{"compound": "Pd6ZrO8", "space_group": "Fm-3m", "system": "temperature: 300", "method": "DFT-r2SCAN", "largest eigenvalue of κ_lat (r2SCAN, phonon BTE, T = 300 K) [W/mK]": 18.83, "average lattice thermal conductivity κL at 300 K without isotope scattering (Boltzmann transport equation, r2SCAN) [W/mK]": 20.06, "r2SCAN BTE 4ph share of heat-carrying phonon scattering at T = 300 K [%]": 4.7, "thermal-conductivity-weighted median phonon mean free path at 300 K from r2SCAN BTE calculations [nm]": 139.8, "r2SCAN phonon thermal conductivity in the a direction at 300 K from Boltzmann transport theory [W/mK]": 18.83, "phonon thermal conductivity along b at 300 K from r²SCAN Boltzmann transport calculations [W/mK]": 18.83}
{"compound": "tetragonal ZnAl2SiN4", "space_group": "No. 121", "system": "temperature: 300", "method": "DFT-r2SCAN", "largest eigenvalue of κ_lat (r2SCAN, phonon BTE, T = 300 K) [W/mK]": 72.23, "average lattice thermal conductivity κL at 300 K without isotope scattering (Boltzmann transport equation, r2SCAN) [W/mK]": 74.15, "r2SCAN BTE 4ph share of heat-carrying phonon scattering at T = 300 K [%]": 2.4, "thermal-conductivity-weighted median phonon mean free path at 300 K from r2SCAN BTE calculations [nm]": 346.9, "r2SCAN phonon thermal conductivity in the a direction at 300 K from Boltzmann transport theory [W/mK]": 69.58, "phonon thermal conductivity along b at 300 K from r²SCAN Boltzmann transport calculations [W/mK]": 69.58}
{"compound": "tetragonal Be2Al2CSeS2", "space_group": "No. 115", "system": "temperature: 300", "method": "DFT-r2SCAN", "largest eigenvalue of κ_lat (r2SCAN, phonon BTE, T = 300 K) [W/mK]": 74.35, "average lattice thermal conductivity κL at 300 K without isotope scattering (Boltzmann transport equation, r2SCAN) [W/mK]": 70.88, "r2SCAN BTE 4ph share of heat-carrying phonon scattering at T = 300 K [%]": 4.0, "thermal-conductivity-weighted median phonon mean free path at 300 K from r2SCAN BTE calculations [nm]": 122.2, "r2SCAN phonon thermal conductivity in the a direction at 300 K from Boltzmann transport theory [W/mK]": 74.35, "phonon thermal conductivity along b at 300 K from r²SCAN Boltzmann transport calculations [W/mK]": 74.35}
{"compound": "hexagonal ordered W0.75Mo0.25Se2", "space_group": "No. 187", "method": "r2SCAN+rVV10", "largest eigenvalue of κ_lat (r2SCAN, phonon BTE, T = 300 K) [W/mK]": 53.89}
{"compound": "AgGaTe2", "space_group": "I-42d", "system": "temperature: 300", "expt.": "thermal conductivity 1 W/(m K) (chalcopyrite, 300 K)", "method": "r2SCAN+rVV10", "largest eigenvalue of κ_lat (r2SCAN, phonon BTE, T = 300 K) [W/mK]": 1.58, "average lattice thermal conductivity κL at 300 K without isotope scattering (Boltzmann transport equation, r2SCAN) [W/mK]": 1.57, "r2SCAN BTE 4ph share of heat-carrying phonon scattering at T = 300 K [%]": 26.5, "thermal-conductivity-weighted median phonon mean free path at 300 K from r2SCAN BTE calculations [nm]": 42.5, "r2SCAN phonon thermal conductivity in the a direction at 300 K from Boltzmann transport theory [W/mK]": 1.58, "phonon thermal conductivity along b at 300 K from r²SCAN Boltzmann transport calculations [W/mK]": 1.58}
{"compound": "rhombohedral MoBO3", "space_group": "No. 167", "system": "temperature: 300, grain: 1000", "method": "DFT-r2SCAN", "remark": "without scattering by spins", "largest eigenvalue of κ_lat (r2SCAN, phonon BTE, T = 300 K) [W/mK]": 34.16, "average lattice thermal conductivity κL at 300 K without isotope scattering (Boltzmann transport equation, r2SCAN) [W/mK]": 35.39, "r2SCAN phonon thermal conductivity in the a direction at 300 K from Boltzmann transport theory [W/mK]": 34.16, "phonon thermal conductivity along b at 300 K from r²SCAN Boltzmann transport calculations [W/mK]": 34.16, "phonon thermal conductivity along the c axis at 300 K from r2SCAN Boltzmann transport calculations [W/mK]": 30.60}
{"compound": "chalcopyrite cadmium tin diarsenide", "system": "temperature: 300", "expt.": "thermal conductivity 6 W/(m K) (polycrystal, 98% dense, 295 K, less the electrons' part, steady state and laser flash), thermal conductivity 4 W/(m K) (chalcopyrite, 300 K)", "method": "DFT-r2SCAN", "remark": "without scattering by electrons", "largest eigenvalue of κ_lat (r2SCAN, phonon BTE, T = 300 K) [W/mK]": 8.73, "average lattice thermal conductivity κL at 300 K without isotope scattering (Boltzmann transport equation, r2SCAN) [W/mK]": 8.84, "r2SCAN phonon thermal conductivity in the a direction at 300 K from Boltzmann transport theory [W/mK]": 8.73, "phonon thermal conductivity along b at 300 K from r²SCAN Boltzmann transport calculations [W/mK]": 8.73, "phonon thermal conductivity along the c axis at 300 K from r2SCAN Boltzmann transport calculations [W/mK]": 8.72}
{"compound": "orthorhombic Lu3TaO7", "space_group": "No. 20", "method": "DFT-r2SCAN", "largest eigenvalue of κ_lat (r2SCAN, phonon BTE, T = 300 K) [W/mK]": 2.65}
{"compound": "zinc-blende cadmium monosulfide", "system": "temperature: 300, grain: 50", "expt.": "CdS (greenockite, P63mc): thermal conductivity 14 W/(m K) (in the basal plane)", "method": "DFT-r2SCAN", "largest eigenvalue of κ_lat (r2SCAN, phonon BTE, T = 300 K) [W/mK]": 14.92, "average lattice thermal conductivity κL at 300 K without isotope scattering (Boltzmann transport equation, r2SCAN) [W/mK]": 15.73, "r2SCAN BTE 4ph share of heat-carrying phonon scattering at T = 300 K [%]": 33.5, "thermal-conductivity-weighted median phonon mean free path at 300 K from r2SCAN BTE calculations [nm]": 155.2, "r2SCAN phonon thermal conductivity in the a direction at 300 K from Boltzmann transport theory [W/mK]": 14.92, "phonon thermal conductivity along b at 300 K from r²SCAN Boltzmann transport calculations [W/mK]": 14.92}
{"compound": "monoclinic Ba4ZrAs4", "space_group": "No. 14", "system": "temperature: 300", "method": "DFT-r2SCAN", "largest eigenvalue of κ_lat (r2SCAN, phonon BTE, T = 300 K) [W/mK]": 0.63, "average lattice thermal conductivity κL at 300 K without isotope scattering (Boltzmann transport equation, r2SCAN) [W/mK]": 0.60, "r2SCAN BTE 4ph share of heat-carrying phonon scattering at T = 300 K [%]": 13.1, "thermal-conductivity-weighted median phonon mean free path at 300 K from r2SCAN BTE calculations [nm]": 15.4, "r2SCAN phonon thermal conductivity in the a direction at 300 K from Boltzmann transport theory [W/mK]": 0.61, "phonon thermal conductivity along b at 300 K from r²SCAN Boltzmann transport calculations [W/mK]": 0.62}
{"compound": "orthorhombic CsRb4GeAs3", "space_group": "No. 62", "system": "temperature: 300", "method": "DFT-r2SCAN", "largest eigenvalue of κ_lat (r2SCAN, phonon BTE, T = 300 K) [W/mK]": 0.48, "average lattice thermal conductivity κL at 300 K without isotope scattering (Boltzmann transport equation, r2SCAN) [W/mK]": 0.38, "r2SCAN BTE 4ph share of heat-carrying phonon scattering at T = 300 K [%]": 13.1, "thermal-conductivity-weighted median phonon mean free path at 300 K from r2SCAN BTE calculations [nm]": 10.6, "r2SCAN phonon thermal conductivity in the a direction at 300 K from Boltzmann transport theory [W/mK]": 0.28, "phonon thermal conductivity along b at 300 K from r²SCAN Boltzmann transport calculations [W/mK]": 0.48}
{"compound": "orthorhombic MgHg2S3", "space_group": "No. 44", "method": "r2SCAN+rVV10", "largest eigenvalue of κ_lat (r2SCAN, phonon BTE, T = 300 K) [W/mK]": 1.61}
{"compound": "hexagonal ordered GeTe0.75Se0.25", "space_group": "No. 186", "method": "r2SCAN+rVV10", "largest eigenvalue of κ_lat (r2SCAN, phonon BTE, T = 300 K) [W/mK]": 4.62}
{"compound": "cubic aluminium nitride", "space_group": "No. 216", "system": "temperature: 300, grain: 20", "expt.": "AlN (phase not stated): thermal conductivity 180 W/(m K) (ceramic, sintered with 8% Y2O3, yttrium aluminate second phase)", "method": "DFT-r2SCAN", "largest eigenvalue of κ_lat (r2SCAN, phonon BTE, T = 300 K) [W/mK]": 312.65, "average lattice thermal conductivity κL at 300 K without isotope scattering (Boltzmann transport equation, r2SCAN) [W/mK]": 312.98, "r2SCAN BTE 4ph share of heat-carrying phonon scattering at T = 300 K [%]": 2.0, "thermal-conductivity-weighted median phonon mean free path at 300 K from r2SCAN BTE calculations [nm]": 169.9, "r2SCAN phonon thermal conductivity in the a direction at 300 K from Boltzmann transport theory [W/mK]": 312.65, "phonon thermal conductivity along b at 300 K from r²SCAN Boltzmann transport calculations [W/mK]": 312.65}
{"compound": "tetragonal ordered TlIn0.5Al0.5Te2", "space_group": "No. 125", "system": "temperature: 300", "method": "r2SCAN+rVV10", "largest eigenvalue of κ_lat (r2SCAN, phonon BTE, T = 300 K) [W/mK]": 0.68, "average lattice thermal conductivity κL at 300 K without isotope scattering (Boltzmann transport equation, r2SCAN) [W/mK]": 0.38, "r2SCAN BTE 4ph share of heat-carrying phonon scattering at T = 300 K [%]": 30.5, "thermal-conductivity-weighted median phonon mean free path at 300 K from r2SCAN BTE calculations [nm]": 3.3, "r2SCAN phonon thermal conductivity in the a direction at 300 K from Boltzmann transport theory [W/mK]": 0.23, "phonon thermal conductivity along b at 300 K from r²SCAN Boltzmann transport calculations [W/mK]": 0.23}
{"compound": "orthorhombic Al5Sb3Te3", "space_group": "No. 25", "system": "temperature: 300", "method": "r2SCAN+rVV10", "largest eigenvalue of κ_lat (r2SCAN, phonon BTE, T = 300 K) [W/mK]": 12.95, "average lattice thermal conductivity κL at 300 K without isotope scattering (Boltzmann transport equation, r2SCAN) [W/mK]": 8.89, "r2SCAN BTE 4ph share of heat-carrying phonon scattering at T = 300 K [%]": 16.7, "thermal-conductivity-weighted median phonon mean free path at 300 K from r2SCAN BTE calculations [nm]": 55.6, "r2SCAN phonon thermal conductivity in the a direction at 300 K from Boltzmann transport theory [W/mK]": 12.95, "phonon thermal conductivity along b at 300 K from r²SCAN Boltzmann transport calculations [W/mK]": 5.58}